At the GGA-PBE level, Ge3Si3N8 (Imm2) (applied [001]–[010] shear of +2.25%) shows a nearest-neighbor distance averaged over all atoms of 1.870 Å, a d_min(N–first shell) of 1.804 Å and a longest N–neighbour distance in the first coordination sphere of 2.020 Å.
At the vdW-DF2 level, Li2AgAl (Fm-3m) (remark: without LO-TO splitting) shows a highest Γ-point phonon frequency of 362 1/cm.
In the lab, unstrained NbN (Fm-3m) shows a band gap of 0 eV (a metal, no gap). According to r2SCAN meta-GGA, WC-type NbN (P-6m2) (-0.5% uniaxial strain along [0001]) has a calculated band-gap energy of 0.0 eV.
According to rVV10, InB3N4 (Imm2) (at 3 GPa) (remark: doubtful: the gap is so narrow that the bands may be crossed or inverted) has a calculated band-gap energy of 0.1 eV.